[PET-OMAD-S+D3(BJ) (machine-learned potential)] In6Ga6TeS2Se9 in P31m, Sb substituting for Se (site 1 of 4), 1 in 9: substitution energy = 1.88 eV
[vdW-DF-cx] gamma-In₂S₃, two-dimensional crystal, 3 layers thick: ionisation energy = 6.73 eV
[PET-OMAD-S (machine-learned potential)] Au2InGa2 in P63/mmc, (0001) surface, 19.7 Å film: surface formation energy = 0.75 J/m²
[PBE] orthorhombic GeS (remark: doubtful): reciprocal of the direction-averaged inverse hole effective mass = 0.444 m0; vs lab value: hole mass = 1.59 m_e (orthorhombic layered, along b, 77 K, ARPES)
[PBE] trigonal TaNbW₂C₄ in P3m1: density of states N(E) averaged over approximately EF ± 0.4 eV = 0.345 states/eV per atom
[PBEsol] trigonal SnGe₅Si₂ in P3m1: unit-cell edge length a = 4.033 Å, c = 13.31 Å
[PET-OMat-S (machine-learned potential)] trigonal Si₂CGe (11-20) in P3m1, 3.5 Å thick film: surface formation energy = 0.65 J/m²
[PBE] thortveitite-type In₂Ge₂O₇ (110), 16.0 Å thick film: EA = 5.88 eV
[PBEsol] monoclinic InGaAl₄N₆ in Cm: enthalpy of mixing ΔH_mix from the Cm end members GaAl₂N₃ and InAl₂N₃ = 14.62 meV atom⁻¹
[r2SCAN] rhombohedral CdZnSeTe (11-20) in R3m, 19.7 Å thick film: EA = 4.23 eV
[HSE06@PBE] beta-Ga₂O₃ (100), 18.2 Å thick film: ionisation energy = 8.39 eV
[LDA] trigonal SnSiGe₂ in P3m1, Sb at the Sn position, on 1 of 9 sublattice sites: unit-cell edge length a = 4.086 Å, c = 6.745 Å, average distance from the dopant site to its 4 nearest neighbors = 2.601 Å, volume change per atom = 0.271 %
[r2SCAN] monoclinic Sc₇AlN₈ in C2/m, neutral Sc-site vacancy (site 1 of 4), 32-atom simulation cell, with respect to the elemental phases (remark: doubtful: it includes the strain energy of another functional's geometry): defect formation energy = 10.19 eV
[PBE] tetragonal Fe₃O₄ in I4₁/amd, Mn at the Fe position (4-fold site), on 1 of 12 sublattice sites (remark: not the ground state): spin polarization near EF = -27.78 %, largest local magnetic moment (spin contribution) = 3.821 μB
[PBEsol] monoclinic Sn₂GeSiO₈ in P2, neutral Sn-site vacancy (site 1 of 2), 48-atom simulation cell, with respect to the elemental phases: defect formation energy = 11.30 eV
[PET-MAD-S 1.6+D3(BJ) (machine-learned potential)] trigonal Sn₄S₄Te₃Se in P3m1 (remark: without LO-TO splitting): top zone-centre optical mode = 304 cm-1
[rSCAN] monoclinic Li₈Ge₂SO₇ in Pm: me* = 0.57 m0
[SevenNet-0 (machine-learned potential)] tetragonal BaSrHf₂O₆ in I-42m: formation energy per atom = -3.41 eV atom⁻¹
[PBEsol] monoclinic ZnGeN₂ (010) in P2₁/c, 6.4 Å thick film: ionisation energy = 5.87 eV
[PBEsol] SrCd₂Sb₂, thin film exposing the (11-20) face, about 9 Å thick, with phosphorus in place of the outermost antimony: calculated band gap = 0.52 eV
[PW91] tetragonal HfZrTi₂O₈ in I-4m2, neutral Ti-site vacancy (site 2 of 2), 36-atom host supercell: cell spin magnetic moment = 4 μB, largest local magnetic moment (spin contribution) = 0.724 μB
[r2SCAN+rVV10] 3R-WS2 in R3m: calculated band gap = 1.01 eV; vs lab value: optical gap = 2.07 eV (3R)
[LDA] rhombohedral Pb₂SSe in R-3m, neutral Se on the S site, 28-atom host supercell: calculated HOMO-LUMO energy gap ΔEHL = 0.016 eV
[PBEsol] monoclinic Cd₃HgZnTe₅ (010) in Cm, 4.5 Å thick film: surface formation energy = 0.22 J/m²